When tetragonal Ga2AlN3 [I-4m2] is calculated with HSE06@PBE, the computed largest eigenvalue gap in the neighborhood of the Fermi level is 3.766 eV and the computed energy of the lowest unoccupied state relative to the highest occupied state is 3.766 eV. In the lab, Ga2AlN3 (alloy, P63mc) shows a band gap of 4.09 eV (film, photoluminescence peak).

We ran PBEsol on monoclinic ordered Ga0.5Al0.5N [Pm] and found that its computed largest eigenvalue gap in the neighborhood of the Fermi level is 1.794 eV and its computed energy of the lowest unoccupied state relative to the highest occupied state is 1.794 eV.